DFT results

Calculations on TlInI2 (space group P4/mmm) with HSE06 yield a calculated bandgap of 1.4 eV.

Calculations on beta-BeO (-1% biaxial strain in the (001) plane) with PBEsol+D3 yield a volume of 7 Å³ per atom. In experiments on unstrained BeO (P42/mnm), the volume is 6.97 Å³/atom (diffraction).

Calculations on ZrSiGeC (space group #160) with PW91 yield an enthalpy of formation of 0.0 eV/atom.

Calculations on Zn$_{2}$SeTe (space group #156) with PBEsol+U (remark: without LO-TO splitting) yield a highest Γ-point phonon frequency of 213 cm^-1.

Calculations on ScInSi2O7 (space group C2) with SevenNet-l3i5 (machine-learned potential) yield a volume of 12 Å³ per atom.

With r²SCAN, we obtain for Mn$_{2}$HgS$_{3}$ (space group #44) (spins ferromagnetic) a maximum site-projected spin moment of 4.429 μB.

With PBE, we obtain for Ta$_{8}$N$_{5}$ (space group #123) a D(E) averaged from about 0.4 eV below to about 0.4 eV above E$_{F}$ of 0.523 states/eV per atom.

Calculations on Fe6ZnSi (space group P2/m) (+1.6% uniaxial strain along [100]) with PBE yield a magnetic moment per atom of 1.7 μ_B/atom.

With WC, we obtain for Sc$_{3}$InGa$_{2}$N$_{6}$ (space group #12) (C2/m order with 40% unlike pairs) (remark: doubtful: it includes the strain energy of another functional's geometry) an energy relative to the C2 ordering of -11.81 meV/atom.

With PBE, we obtain for AlInO$_{3}$ (space group #161) a unit cell dimension a of 5.199 Å, a c of 13.52 Å, a ρ of 5.977 g cm⁻³, an average nearest-neighbor distance of 1.951 Å, a smallest first-neighbour distance of oxygen of 1.906 Å and a longest O bond length in the first coordination shell of 2.301 Å.

Calculations on V$_{3}$FeO$_{4}$F$_{4}$ (space group #40) with r²SCAN yield a maximum site-projected spin moment of 4.100 μB.

Calculations on Pb2ZrHfO6 (space group P4mm) with PBEsol (remark: without LO-TO splitting) yield a highest Γ-point phonon frequency of 787 cm^-1.

Calculations on Fe$_{2}$IrPd$_{3}$Ni$_{2}$ (space group #47) with MACE-MPA-0 (machine-learned potential) yield a Hill shear modulus of 86.71 GPa and a Hill-averaged Young's modulus of 225.3 GPa.

Calculations on AlCu (space group P-6m2) with PET-MAD-S 1.6 (machine-learned potential) yield a minimum optical phonon frequency ω$_{min}$ at the Γ point (imaginary modes negative) of 182.0 cm^-1.

With LDA, we obtain for In2PSb (space group P3m1) a volume of 29 Å³ per atom.

Calculations on Ba2HfRuO6 (space group P4/mmm) (biaxially strained by -1.6% in the (001) plane) with HSE03 (remark: not the ground state) yield a calculated bandgap of 0.0 eV.

With vdW-DF2, we obtain for CdI2-type MgI$_{2}$ (space group #164) (+1.2% biaxial strain in the (0001) plane) a minimum optical phonon frequency ω$_{min}$ at the Γ point (imaginary modes negative) of 61.47 cm^-1.

With PET-OMat-S (machine-learned potential), we obtain for HfTiZr2S8 (space group C222) (-1.5% biaxial strain in the (100) plane) a volume of 23 Å³ per atom.

Calculations on rhombohedral CdSnO$_{3}$ (+1.6% uniaxial strain along [0001]) with PBEsol yield a unit cell dimension a of 5.472 Å, a c of 15.23 Å, a ρ of 7.039 g cm⁻³, an average nearest-neighbor distance of 2.097 Å, a smallest first-neighbour distance of oxygen of 2.063 Å and a longest O bond length in the first coordination shell of 2.234 Å. When unstrained CdSnO3 (R-3) is measured, a = 5.453, c = 14.96 Å. When unstrained CdSnO3 (perovskite type, Pnma) is measured, the density is 7.615 g/cm³ (X-ray cell volume).

Calculations on Sc$_{3}$GaO$_{6}$ (space group #146) (-1.5% biaxial strain in the (11-20) plane) with PBEsol0 yield a calculated bandgap of 6.8 eV.

Calculations on CuAu-I ordered InGaAs$_{2}$ with LDA yield a minimum optical phonon frequency ω$_{min}$ at the Γ point (imaginary modes negative) of 60.44 cm^-1.

Calculations on InZnSiN$_{3}$ (space group #9) (+1.2% biaxial strain in the (001) plane) with MACE-MPA-0 (machine-learned potential) yield a volume of 12 Å³ per atom.

With MACE-MPA-0 (machine-learned potential), we obtain for FeCoPt$_{2}$ (space group #119) a minimum optical phonon frequency ω$_{min}$ at the Γ point (imaginary modes negative) of 120.1 cm^-1.

Calculations on Ru$_{3}$Co (space group #187) (+2% biaxial strain in the (0001) plane, other dimensions held) with PBEsol yield a calculated bandgap of 0.0 eV.

With r²SCAN, we obtain for Re2O4Cl5 (space group P1) (-0.75% biaxial strain in the (001) plane) a maximum site-projected spin moment of 0.782 μB.

Calculations on AuZn2 (space group I4/mmm) (+2.25% uniaxial strain along [110], other dimensions held) with PBEsol (remark: without LO-TO splitting) yield a highest Γ-point phonon frequency of 172 cm^-1.

Calculations on Mg$_{6}$ZnO$_{7}$ (space group #166) (+1% uniaxial strain along [11-20]) with r²SCAN yield a m$_{e}$* of 0.48 m_0.

Calculations on In2TeS (space group Fmmm) (-1.6% biaxial strain in the (001) plane) with r²SCAN yield a strain energy per atom of 2.980 meV/atom and a mean in-plane stress σ$_{∥}$ (positive = tensile) of -0.994 GPa.

With PBE, we obtain for BaSr2Ti3O9 (space group P-3m1) (+2% biaxial strain in the (0001) plane, other dimensions held) a direction-averaged hole mass m$_{h}$ (harmonic mean) of 1.226 m_0, a strain energy per atom of 11.60 meV/atom and a mean in-plane stress σ$_{∥}$ (positive = tensile) of 7.437 GPa.

Calculations on TiWAl$_{2}$ (space group #47) with PBEsol yield an enthalpy of formation of -0.2 eV/atom.

Calculations on Ti$_{3}$Nb$_{2}$N$_{5}$ (space group #166) with SevenNet-0 (machine-learned potential) yield an enthalpy of formation of -1.5 eV/atom.

Calculations on MgCd$_{2}$ZnS$_{4}$ (space group #156) with PET-OMAD-S (machine-learned potential) yield a volume of 23 Å³ per atom.